Computed values

La5AsTe4 (I4/mmm) was studied in r2SCAN+rVV10, where its occupied As 4p band center relative to the Fermi level equals -2.58 eV, its electron occupation of the 5s subshell per tellurium atom equals 1.6, its occupied Te 5s band center relative to the Fermi level equals -12.20 eV, its electron occupation of the 5p subshell per tellurium atom equals 4.4 and its occupied Te 5p band center relative to the Fermi level equals -3.95 eV. A15 V3Pt (Pm-3n) was studied in r²SCAN, where its V/N equals 13.8 Å³/atom. In experiments on it, the volume is 13.95 Å³/atom (diffraction). Within r2SCAN+rVV10, RbKSn2Bi2 (P3m1) is found to have a modulus of the potassium nuclear quadrupole coupling e²Qq/h of 0.759 MHz and a highest ν_NQR(K) of 0.379 MHz. SrMo(BO3)2 (R-3) was studied in r2SCAN+U shifted to the HSE06 gap, where its refractive index perpendicular to the c axis at 589 nm equals 2.25 and its RI at 589 nm (along c) equals 2.04. Tl3AcPu2Se6 (C2/m) was studied in r2SCAN+rVV10, where its Vzz at the Ac nucleus equals 12.9 ×10²¹ V/m² and its quadrupole asymmetry parameter for actinium equals 0.22. Hf2WSi2 (P4/mbm) was studied in r²SCAN, where its Vzz at the Hf nucleus equals -10.8 ×10²¹ V/m², its quadrupole asymmetry parameter for hafnium equals 0.63, its modulus of the hafnium nuclear quadrupole coupling e²Qq/h equals 878 MHz, its highest ν_NQR(Hf) equals 180 MHz, its Vzz at the W nucleus equals 12.3 ×10²¹ V/m² and its quadrupole asymmetry parameter for tungsten equals 0.00. MnGe2F6 (C2/c) was studied in r2SCAN+U+rVV10 shifted to the HSE06 gap, where its direct absorption edge (α = 1 μm⁻¹) equals 5.08 eV, its calculated absorption onset energy minus bandgap equals 0.28 eV, its direct absorption edge (α = 10 μm⁻¹) equals 5.49 eV, its direct-transition absorption coefficient α(589 nm) equals 0.00 per μm and its photovoltaic efficiency limit of a 0.5 μm film from direct optical transitions equals 0.0 %. Within r2SCAN shifted to the HSE06 gap, SrNbF7 (P21/m) is found to have a direct absorption edge (α = 1 μm⁻¹) of 6.99 eV, a calculated absorption onset energy minus bandgap of 0.11 eV, a direct absorption edge (α = 10 μm⁻¹) of 7.55 eV, a direct-transition absorption coefficient α(589 nm) of 0.00 per μm and a photovoltaic efficiency limit of a 0.5 μm film from direct optical transitions of 0.0 %. VMnRh2 (P4/mmm) was studied in r²SCAN, where its E_f equals -0.41 eV/atom. Li2USnSe4 (P2/m) was studied in r²SCAN, where its depth of the other spin channel's band edge below the valence band maximum equals 0.00 eV and its spin splitting between the conduction band edges equals 0.89 eV. Within HSE06, Hg2SiF8 (C2/m) is found to have a calculated smallest direct gap of 4.48 eV, a calculated fundamental gap including spin–orbit effects of 3.71 eV and a calculated SOC-corrected minimum direct gap of 4.31 eV. Within r²SCAN, CaZnAl (Imm2) is found to have an ωp of 4.02 eV, an rms electron group velocity at EF of 6.10 ×10⁵ m/s, an interconnect figure of merit ρλ of 19.9 ×10⁻¹⁶ Ω m², a smallest principal plasma frequency of 3.71 eV, a largest principal plasma frequency of 4.44 eV and an electrical resistivity times electron mean free path (ρ·λ) for transport along the best axis of 17.5 ×10⁻¹⁶ Ω m².